Calculated properties

When lithium strontium aluminum arsenide (LiSrAlAs2) (space group Pmc21, No. 26) is calculated with r2SCAN meta-GGA, the magnetic moment is 0.0 μB per atom.
When iron(III) phosphate (space group Cmcm, No. 63) is calculated with r2SCAN+rVV10, the density is 3.92 g/cm³ and the cohesive energy is 5.46 eV/atom. In the lab, it shows a density of 3.84 g/cm³ (ε, metastable high-pressure polymorph).
When magnesium ditantalate (space group Cmmm, No. 65) is calculated with r2SCAN meta-GGA, the volume is 11 Å³ per atom. Experiment gives MgTa2O6 (P42/mnm) a volume of 11.38 Å³/atom (diffraction).
We ran DFT (PBE) on lithium thallium sulfide (Li2TlS2) (space group I4/mmm, No. 139) and found that its density is 4.73 g/cm³, its energy above competing phases is 206 meV/atom, its cohesive energy is 2.98 eV/atom and its states at Fermi level is 0.68 per eV per atom.
When lanthanum iodide (La2I3) (space group C2/m, No. 12) is calculated with r2SCAN+rVV10, the magnetic moment is 0.0 μB per atom.
We ran r2SCAN+U on Na2CrH2F8 (space group C2/m) (remark: the magnetic order is undecided) and found that its magnetic moment is 0.2 μB per atom.
We ran HSE06 hybrid DFT on neodymium zinc oxide (Nd2ZnO4) (space group Pmm2, No. 25) (remark: 4f levels left out) and found that its theoretical band gap is 3.4 eV.
We ran r2SCAN meta-GGA on ruthenium phosphide (Ru3P) (space group I-4, No. 82) and found that its formation energy is -0.2 eV per atom.
When Gd4N2Se2S (space group C2/m) is calculated with r2SCAN+rVV10, the magnetic moment is 0.0 μB per atom.
When DyAgS2 (space group R-3m) is calculated with rev-vdW-DF2, the density is 6.61 g/cm³ and the energy above competing phases is 46 meV/atom.
We ran r2SCAN+U on uranium vanadium fluoride (UVF6) (space group R-3, No. 148) and found that its volume is 16 Å³ per atom.
We ran r2SCAN meta-GGA on Li2CaSn (space group Fm-3m) and found that its density is 3.46 g/cm³, its energy above competing phases is -55 meV/atom and its cohesive energy is 2.70 eV/atom.
We ran r2SCAN meta-GGA on KAuTe (space group P63/mmc) and found that its Bader charge of Au is -0.44 e.
When ordered Rb0.4Na0.6N3 (space group P-1, No. 2) is calculated with r2SCAN meta-GGA, the formation energy is -0.1 eV per atom.
When inverse Heusler Fe2RhSi is calculated with r2SCAN meta-GGA, the lead of parallel spins with both orders on one structure is 170.3 meV per magnetic atom, the change of the lead of parallel spins for each 1% more volume is -4.34 meV per magnetic atom, the excess volume of parallel spins over the opposed order is -1.30 % and the size of the moments with parallel spins over that in the opposed order is 1.00.
We ran AFQMC on cohesion (against r2SCAN+rVV10) on cesium thallium silver selenide (CsTlAg2Se2) (space group P4mm, No. 99) and found that its correction by AFQMC to the cohesive energy is -0.16 eV per atom.
We ran r2SCAN meta-GGA on europium manganese boride (EuMnB4) (space group Cmmm, No. 65) and found that its shear modulus is 168 GPa and its Young's modulus is 375 GPa.
We ran r2SCAN meta-GGA on Eu2C6HS (space group P3m1, No. 156) and found that its shear modulus is 73 GPa and its Young's modulus is 176 GPa.
We ran r2SCAN+rVV10 on Cs2FeAuBr6 (space group I4/mmm) and found that its volume is 31 Å³ per atom.
When cesium silver selenide (CsAg3Se2) (space group P-3m1, No. 164) is calculated with DFT (PBE), the density is 4.71 g/cm³, the energy above competing phases is -58 meV/atom and the cohesive energy is 2.74 eV/atom.
When rubidium indium selenide (space group I4/mcm, No. 140) (gap: HSE06, wavelength: 589, thickness: 500) is calculated with r2SCAN+rVV10 with independent particles and HSE06's gap, at 589 nm, the refractive index at 589 nm, if that lies below the direct gap is 2.48 and the birefringence at 589 nm, if that lies below the direct gap is 0.236.
When KTl3CuCl5 (space group P-4m2) is calculated with r2SCAN+rVV10, the theoretical band gap is 0.7 eV.
We ran r2SCAN+rVV10 on Cs2TeI4 (space group P4/mmm, No. 123) and found that its formation energy is -1.1 eV per atom.
When Y3BeB5 (space group P-62m) is calculated with r2SCAN meta-GGA, the density is 4.74 g/cm³, the energy above competing phases is 52 meV/atom, the cohesive energy is 5.73 eV/atom and the states at Fermi level is 0.38 per eV per atom.
When CsCaGeSe3 (space group Cm, No. 8) is calculated with DFT (PBE), the volume is 34 Å³ per atom.
We ran r2SCAN+rVV10 on CsLiSnAs2 (space group I-4m2) and found that its formation energy is -0.6 eV per atom.
We ran r2SCAN meta-GGA on RbTiH4 (space group P-4m2) and found that its largest atomic moment is 0.59 μB, its magnetisation is 0.00 T and its lead of parallel spins over the best other order is -59 meV per magnetic atom.
When GdReO4I2 (space group C2221, No. 20) is calculated with the learned potential PET-OMATPES, at its own relaxed structure and not DFT's, the volume, as a learned potential alone relaxes it is 24.32 Å³ per atom, the formation energy, as a learned potential alone relaxes it is -1.913 eV per atom and the energy above rivals, as a learned potential alone relaxes it is 18 meV per atom.
When boron fluoride oxide (space group Amm2, No. 38) is calculated with r2SCAN+D4, the formation energy is -2.7 eV per atom. Experiment gives B3O3F3 (phase not stated) a formation enthalpy of -2454 kJ/mol (298.15 K, solution calorimetry).
We ran DFT (PBE) on rhenium manganese hydride (ReMn3H2) (space group P-3m1, No. 164) and found that its bulk modulus is 275 GPa.
We ran r2SCAN linear response on Nd2CrO4 (space group I4/mmm) and found that its magnon bandwidth by linear response is 59 meV, its Curie-Weiss temperature by linear response is -497 K and its magnon speed by linear response is 25.6 km/s.
We ran r2SCAN+rVV10 on TlRh2SbO6 (space group P63/m, No. 176) and found that its magnetic moment is 0.0 μB per atom.